First-principles data

crystal, symmetry, measured, functional, volume [Å³ per atom]
Ru3CuAl4, P4/mmm, -, r²SCAN, 13
CaAuP, P63/mmc, volume 20.47 Å³/atom (diffraction), PBEsol, 20